First-principles data

TaMoS4 in C2/m, -1.5% uniaxial strain along [010]; PBE+D3(BJ); longest S–neighbour distance in the first coordination sphere 2.457 angstrom; mean strain normal to the load axis 0.249 %
zincblende AgCl; PET-OMat-S (machine-learned potential); volume 27.7 Å3/atom [expt.: AgCl (Fm-3m): volume 21.33 Å³/atom (diffraction)]
Co3Ni3Cd2N2 in Pmmm; r²SCAN; net magnetization 0.48 μ_B/atom
face-centered cubic Mo; EAM (force field) (remark: doubtful: the cell is unstable against strain in DFT); bulk modulus K 134 GPa [expt.: Mo (bcc, Im-3m): bulk modulus 261.2 GPa (polycrystal, 293 K)]
trigonal TaC in P3m1; PET-OMAD-S (machine-learned potential); heat of formation -0.06 eV/atom [expt.: TaC (Fm-3m): formation enthalpy -0.759 eV/atom (298 K)]
NbW2MoSe8 in P3m1, -3.6% biaxial strain in the (0001) plane; PBE+D3(BJ); volume 19.0 Å3/atom
cubic ZnMn2Se4 in Fd-3m, +1.5% [001] uniaxial strain; PBEsol; D_calc 5.688 g/cm3; average distance from each atom to its closest neighbor 2.456 angstrom; d_min(Mn–first shell) 2.519 angstrom; longest Mn–neighbour distance in the first coordination sphere 2.541 angstrom; mean strain normal to the load axis -0.574 %
willemite-II Si3N4; PBE+D3(BJ); heat of formation -1.14 eV/atom [expt.: Si3N4 (P63): formation enthalpy -828 kJ/mol (powder, 298.15 K, fluorine combustion calorimetry)]
hexagonal In2GaAlO6 in P-6m2; PBEsol; computed Eg (direct) 2.108 eV
cubic Pt in Fm-3m; PBE; bulk modulus K 256 GPa [expt.: bulk modulus 276.4 GPa (300 K, Vinet fit, shock compression)]
monoclinic ScGa3O6 in Cm, +2.4% equibiaxial strain in (001); GFN1-xTB (tight binding); strain-induced change in total energy 8.703 meV atom⁻¹; mean biaxial stress (tension positive) 5.470 GPa
hexagonal AlN in P-6m2; PBE (remark: doubtful: it includes the strain energy of another functional's geometry); total energy with respect to the NaCl-type structure 650.7 meV atom⁻¹
tetragonal TaWC2 in P4/mmm; PBEsol; unit cell dimension a 3.111 angstrom; c lattice constant 4.385 angstrom; D_calc 15.21 g/cm3; average distance from each atom to its closest neighbor 2.193 angstrom; d_min(W–first shell) 2.193 angstrom; longest W–neighbour distance in the first coordination sphere 2.200 angstrom
hexagonal HfB2; PBE; lowest zone-centre optic mode frequency (negative when imaginary) 436.9 cm^-1
hexagonal BN, initial space group P63/mmc; PBE (remark: doubtful: it includes the strain energy of another functional's geometry); energy relative to the Fmm2 phase 0.290 meV atom⁻¹
hexagonal Mo3InTe3 in P63/m, +1% [11-20] uniaxial strain; PET-OMAD-S (machine-learned potential); volume 24.8 Å3/atom
monoclinic ordered Ga1.5Al0.5O3 in Cm, +1.6% [010] uniaxial strain; PBEsol+D3 (remark: doubtful); reciprocal of the direction-averaged inverse hole effective mass 3.711 mₑ
orthorhombic Mg2SnO4 in Pbam; PBE; VRH shear modulus G 76.82 GPa; Young's modulus (Voigt–Reuss–Hill average) 192.7 GPa; energy relative to the Imma phase 41.53 meV atom⁻¹; Poisson's ratio from the Hill-averaged bulk and shear moduli 0.254; longitudinal wave velocity of the polycrystalline aggregate 6.992 km/s [expt.: Mg2SnO4 (spinel, Fd-3m): longitudinal speed of sound 6.83 km/s (polycrystal)]
gamma-CuI; PBE+D3(BJ); D_calc 5.852 g/cm3; average distance from each atom to its closest neighbor 2.599 angstrom; unit cell dimension a 6.002 angstrom; shortest Cu nearest-neighbor distance 2.599 angstrom [expt.: density 5.67 g/cm³ (cubic, 298 K), a = 6.051 Å (marshite, sphalerite type, 299 K, X-ray diffraction)]
cubic CrC in Fm-3m; TPSS; density of states N(E) averaged over approximately EF ± 0.4 eV 1.041 states/eV per atom
GeSiO4 in Cmmm, +3% uniaxial strain along [010]; revPBE (remark: doubtful: it includes the strain energy of another functional's geometry); strain-induced change in total energy -3.101 meV atom⁻¹
TiO2 in P42/mnm, on the lattice of SnO2; PBE (remark: doubtful); CBM effective mass 1.12 mₑ [expt.: unstrained TiO2 (anatase, I41/amd): electron mass 1 m_e (approximate)]
orthorhombic FeCoPtNi in Pmmm, +2% equibiaxial strain in (001); r²SCAN; density of states N(E) averaged over approximately EF ± 0.2 eV 0.499 states/eV per atom; average electron speed at the Fermi level 4.471 10⁵ m/s; spin polarization ratio near the Fermi energy -39.08 %; largest atomic spin magnetic moment 3.179 Bohr magnetons
tetragonal Na4Ag4Se2TeS in I4mm, +1.6% [100] uniaxial strain; LDA; c lattice constant 14.12 angstrom; D_calc 5.627 g/cm3; average distance from each atom to its closest neighbor 2.766 angstrom; d_min(Ag–first shell) 2.647 angstrom; longest Ag–neighbour distance in the first coordination sphere 3.271 angstrom; mean strain normal to the load axis -0.508 %